First-principles data

We ran LDA on BaCdNH [P63mc] and found that its average volume per atom is 18 A^3/atom. We ran rev-vdW-DF2 on Mo2WVSe5Te3 [Pm] (at 4.5 GPa) (remark: doubtful: the average over energy may be far from the value at the Fermi level itself, and can even change the other way) and found that its density of states within about 0.4 eV of the Fermi energy is 0.383 states/eV per atom. When SrNi2Pb2 [I4/mmm] is calculated with r²SCAN, the density of states within about 0.2 eV of the Fermi energy is 0.611 states/eV per atom. When wolframite-type indium vanadate (+1% biaxial strain in the (100) plane) is calculated with r²SCAN (remark: doubtful), the me* is 2.74 m_0. When Ba7Al3O2 [Cmmm] is calculated with GGA-PBEsol, the density of states within about 0.4 eV of the Fermi energy is 0.645 states/eV per atom, the VRH shear modulus G is 14.22 GPa, the isotropic Young's modulus in the Voigt–Reuss–Hill (VRH) scheme is 37.51 GPa, the Poisson's ratio (Voigt–Reuss–Hill average) is 0.319, the speed of sound (longitudinal, polycrystalline) is 3.334 km/s and the polycrystalline shear wave velocity is 1.720 km/s. When HfTaCoSi2 [I-4m2] is calculated with r²SCAN, the density of states within about 0.2 eV of the Fermi energy is 0.609 states/eV per atom, the spin polarization near the Fermi level is 26.67 % and the largest atomic spin magnetic moment is 1.537 μ_B. When Ga7AlTe8 [P3m1] is calculated with PET-OMAD-S (machine-learned potential) (remark: doubtful: it includes the strain energy of another functional's geometry), the formation energy from the elements is -0.3 eV per atom. We ran r²SCAN on HfNbCGe [P-3m1] (on the lattice of HfNbCSn) and found that its density of states within about 0.2 eV of the Fermi energy is 0.389 states/eV per atom. When Mg2ScCd [I4/mmm] is calculated with PET-OMat-S (machine-learned potential), the VRH shear modulus G is 22.28 GPa, the isotropic Young's modulus in the Voigt–Reuss–Hill (VRH) scheme is 57.75 GPa, the elastic constant C11 is 98.47 GPa, the elastic constant C12 is 3.51 GPa, the elastic constant C13 is 42.13 GPa and the elastic constant C33 is 53.36 GPa. When K4InBrCl4 [Cm] (+2.4% biaxial strain in the (001) plane) is calculated with AM05, the harmonic mean of the directional hole effective masses is 1.091 m_0. When BiAlF6 [R-3] is calculated with r²SCAN, the average volume per atom is 14 A^3/atom. We ran HSE06+D3 on Al2TeS4 [C2/m] and found that its shortest bond length from Al to its first coordination sphere is 2.195 angstrom and its longest Al bond length in the first coordination shell is 2.308 angstrom. When Mn2Ir [C2/m] is calculated with GGA-PBEsol (remark: doubtful), the average nearest-neighbor distance ⟨dNN⟩ is 2.429 angstrom, the lattice constant a is 9.218 angstrom and the length of lattice vector c is 6.032 angstrom. When Nb2VN3 [R32] is calculated with r²SCAN, the lattice constant a is 5.009 angstrom, the length of lattice vector c is 8.408 angstrom, the mass density is 7.600 g cm⁻³, the average nearest-neighbor distance ⟨dNN⟩ is 2.167 angstrom, the shortest bond length from V to its first coordination sphere is 2.177 angstrom and the longest V bond length in the first coordination shell is 2.177 angstrom. When BiGaCl6 [R-3] (on the lattice of BiAlCl6) is calculated with GGA-PBEsol, the B0 is 32 GPa. We ran LDA on GeSnO3 [R3m] and found that its formation energy from the elements is -1.6 eV per atom. We ran rVV10+SOC on MnCo3 [P4/mmm] and found that its density of states within about 0.2 eV of the Fermi energy is 1.399 states/eV per atom, its largest atomic spin magnetic moment is 2.657 μ_B and its maximum absolute local orbital moment is 0.079 μ_B. When Co0.75Mn0.25 (alloy, Fm-3m) is measured, the ordered moment is 0.6 μB (for Co, average moment). We ran SevenNet-0 (machine-learned potential) on Y2TaP3O [Immm] (remark: without LO-TO splitting) and found that its ω_max(Γ) is 556 cm^-1. We ran SOGGA11 on Mn2NiMoO6 [R3] (at 8 GPa) and found that its theoretical band gap is 0.0 eV. We ran HSE06 on titanium orthosilicate [Pmmm] (-3% biaxial strain in the (001) plane, other dimensions held) and found that its theoretical direct gap Eg,dir is 2.912 eV. When BaSrCu2S2F2 [P4mm] is calculated with r²SCAN, the B0 is 71 GPa. We ran r2SCAN+D3(BJ) on vanadium triiodide [C2/m] and found that its average distance from the I site to its 2 nearest neighbors is 2.759 angstrom. When LaCe2Fe3Ge9 [Fmm2] (+1% biaxial strain in the (001) plane) is calculated with GGA-PBEsol, the theoretical band gap is 0.0 eV. We ran HSE06 on SrNi3O4 [P4/mmm] and found that its largest atomic spin magnetic moment is 0.001 μ_B.